hafnium tin oxide Hf₂SnO₆ (space group P3̄m1, no. 164) by SevenNet-l3i5 (machine-learned potential) => volume 11 Å³/atom
tin germanide Sn₅Ge₃ (space group Cm, no. 8), ordered Cm structure with 38% unlike-atom pairs by DFT (PBEsol) => volume 30 Å³/atom
bismuth yttrium scandium oxide Bi₂YScO₆ (space group P3m1, no. 156) by DFT (PBE) => volume 14 Å³/atom
pseudobrookite-type MgO₅Ti₂, under biaxial strain of +1.5% in the (001) plane by DFT (PBE) => volume 12 Å³/atom [expt.: unstrained MgO5Ti2 (Cmcm): volume 11.37 Å³/atom (diffraction)]
C₆Si₅Sn (space group P3m1, no. 156), under biaxial strain of -0.75% in the (101̄0) plane by PET-MAD-S 1.6 (machine-learned potential) => volume 11 Å³/atom
antifluorite Na₂S (space group Fm3̄m, no. 225), under biaxial strain of +1.6% in the (001) plane by DFT (PBE) => volume 24 Å³/atom [expt.: unstrained Na2S (Fm-3m): volume 23.39 Å³/atom (diffraction)]
hafnium zirconium titanium nitride Hf₂ZrTi₂N₅ (space group I4/mmm, no. 139) by PET-OMat-S (machine-learned potential) => volume 11 Å³/atom
magnesium cadmium zinc telluride Mg₂Cd₃ZnTe₆ (space group C222, no. 21), +0.5% uniaxial strain parallel to [100] by PET-OMAD-S (machine-learned potential) => volume 33 Å³/atom
cadmium zinc sulfide CdZnS₂ (space group P4̄m2, no. 115) by MACE-MPA-0 (machine-learned potential) => volume 23 Å³/atom
tantalum nitride TaN (space group P6₃/mmc, no. 194) by DFT (PBEsol) => volume 11 Å³/atom [expt.: volume 9.89 Å³/atom (diffraction)]
3C-CSi, under biaxial strain of -1% in the (001) plane by SCAN => volume 10 Å³/atom [expt.: unstrained CSi (F-43m): volume 10.35 Å³/atom (diffraction)]
cubic PbTiO3 (space group Pm-3m), started as Pm-3m by DFT (PBEsol) => volume 12 Å³/atom [expt.: PbTiO3 (P4mm): volume 12.68 Å³/atom (298 K, diffraction)]
MoSSe₇W₃ (space group P3m1, no. 156) by PBE+D3(BJ) => volume 20 Å³/atom
TiMn2B6 (space group R-3m) by DFT (PBEsol) => volume 8 Å³/atom
lithium scandium indium oxide Li₂ScInO₄ (space group I4̄m2, no. 119) by SevenNet-l3i5 (machine-learned potential) => volume 11 Å³/atom
strontium silver nickel arsenide SrAgNiAs₂ (space group I4̄m2, no. 119), under biaxial strain of +2% in the (001) plane by DFT (PBEsol) => volume 19 Å³/atom
tantalum titanium carbide Ta₂TiC₃ (space group P3̄m1, no. 164), under biaxial strain of -2.25% in the (112̄0) plane by SevenNet-l3i5 (machine-learned potential) => volume 11 Å³/atom
cadmium manganese zinc sulfide CdMnZnS₃ (space group Imm2, no. 44) by PET-OMat-S (machine-learned potential) (remark: not the ground state) => volume 23 Å³/atom
WNbC (space group R3m) by PET-MAD-S 1.6 (machine-learned potential) => volume 13 Å³/atom
cesium bismuth niobium chloride Cs₄BiNbCl₁₂ (space group R3̄m, no. 166) by PET-OMat-S (machine-learned potential) => volume 37 Å³/atom
BCMo₂ (space group I4̄m2, no. 119), under biaxial strain of +1% in the (001) plane by DFT (PBEsol) => volume 10 Å³/atom
Ag₂CuPb intermetallic (space group P6̄m2, no. 187), P = 4 GPa by r2SCAN meta-GGA => volume 18 Å³/atom
Al₂AsGa₂PSb₂ (space group Pm, no. 6) by PET-OMat-S+D3(BJ) (machine-learned potential) => volume 25 Å³/atom
Th2Zn17-type Fe₁₅Ga₂Sm₂ by DFT (PBE) => volume 14 Å³/atom
tungsten molybdenum sulfide WMo₃S₈ (space group P6̄m2, no. 187) by PBE+D3(BJ) => volume 17 Å³/atom
sodium tantalum niobium oxide Na₂TaNbO₆ (space group P4mm, no. 99) by MACE-MPA-0 (machine-learned potential) => volume 13 Å³/atom
barium aluminum tantalum oxide Ba₂AlTaO₆ (space group Fm3̄m, no. 225), relaxed from R3̄ by MACE-MPA-0 (machine-learned potential) => volume 13 Å³/atom
Ti5Ge3 (space group P63/mcm), -1% biaxial strain in the (0001) plane by DFT (PBEsol) => volume 15 Å³/atom [expt.: unstrained Ti5Ge3 (P63/mcm): volume 16.06 Å³/atom (diffraction)]
IrCoTiSi6 (space group P3m1), at 4.5 GPa by DFT (PBEsol) => volume 14 Å³/atom
beta-Ge₃N₄, +0.75% uniaxial strain parallel to [11̄00] by DFT (PBE) => volume 13 Å³/atom
cobalt nickel silicide CoNi₃Si₈ (space group Pm3̄m, no. 221) by r2SCAN meta-GGA => volume 13 Å³/atom
In3GaSe3S (space group P3m1), -4.5% biaxial strain in the (0001) plane by PET-OMat-S+D3(BJ) (machine-learned potential) => volume 26 Å³/atom